When RbFe<sub>2</sub>S<sub>3</sub> (space group No. 63) is calculated with DFT (r2SCAN), the magnetic moment per atom is 0.00 μB/atom.
We ran r2SCAN+U on TiVO<sub>4</sub> (space group No. 109) and found that its magnetic moment per atom is 0.17 μB/atom.
When Cu<sub>2</sub>PO<sub>4</sub> (space group No. 2) is calculated with DFT (r2SCAN), the magnetic moment per atom is 0.01 μB/atom.
We ran r2SCAN+U on GaVF<sub>6</sub> (space group No. 148) and found that its magnetic moment per atom is 0.25 μB/atom.
We ran r2SCAN+rVV10 on GaCr<sub>3</sub>VTe<sub>8</sub> (space group No. 160) and found that its magnetic moment per atom is 0.77 μB/atom.
We ran DFT (r2SCAN) on AgCrSe<sub>2</sub> (space group No. 160) and found that its magnetic moment per atom is 0.75 μB/atom. In the lab, AgCrSe2 (R3m) shows a saturation moment per atom of 0.7 μB (hexagonal delafossite-type, polar R3m, single crystal, in a saturating field, pulsed-field magnetization).
When Co3In2O8 (space group C2/m) is calculated with r2SCAN+U, the magnetic moment per atom is 0.08 μB/atom.
When CeOCl (space group P4/nmm) is calculated with r2SCAN+U, the magnetic moment per atom is 0.33 μB/atom.
We ran DFT (r2SCAN) on Mg<sub>2</sub>AlCr<sub>3</sub>S<sub>8</sub> (space group No. 166) and found that its magnetic moment per atom is 0.00 μB/atom.
We ran r2SCAN+U on AlCrSbO6 (space group P42nm) and found that its magnetic moment per atom is 0.00 μB/atom.
We ran DFT (r2SCAN) on UCuPO (space group No. 129) and found that its magnetic moment per atom is 0.00 μB/atom.
We ran DFT (r2SCAN) on CeCdAsO (space group P4/nmm) and found that its magnetic moment per atom is 0.00 μB/atom.
When LiUN<sub>2</sub> (space group No. 141) is calculated with DFT (r2SCAN), the magnetic moment per atom is 0.00 μB/atom.
We ran DFT (r2SCAN) on Cu2MnSiSe4 (space group Pmn21) and found that its magnetic moment per atom is 0.00 μB/atom.
We ran r2SCAN+U on FeP<sub>2</sub>O<sub>6</sub> (space group No. 15) and found that its magnetic moment per atom is 0.00 μB/atom.
When CrP<sub>2</sub>O<sub>8</sub> (space group No. 15) is calculated with DFT (r2SCAN), the magnetic moment per atom is 0.18 μB/atom.
When LiIrF<sub>6</sub> (space group No. 148) is calculated with DFT (r2SCAN), the magnetic moment per atom is 0.00 μB/atom.
When Sr<sub>7</sub>CaIr<sub>2</sub>O<sub>12</sub> (space group No. 155) is calculated with DFT (r2SCAN), the magnetic moment per atom is 0.09 μB/atom.
We ran DFT (r2SCAN) on PdAlCrO<sub>6</sub> (space group No. 102) and found that its magnetic moment per atom is 0.00 μB/atom.
When Ba<sub>3</sub>Hf<sub>2</sub>MoO<sub>9</sub> (space group No. 12) is calculated with r2SCAN+U, the magnetic moment per atom is 0.00 μB/atom.
We ran r2SCAN+U on MnScInF<sub>6</sub> (space group No. 149) and found that its magnetic moment per atom is 0.56 μB/atom.
When Li<sub>6</sub>VCl<sub>8</sub> (space group No. 225) is calculated with r2SCAN+U, the magnetic moment per atom is 0.00 μB/atom.
When FeHfF<sub>6</sub> (space group No. 71) is calculated with r2SCAN+U, the magnetic moment per atom is 0.00 μB/atom.
We ran r2SCAN+U on melilite-type Ba<sub>2</sub>FeGe<sub>2</sub>O<sub>7</sub> and found that its magnetic moment per atom is 0.00 μB/atom.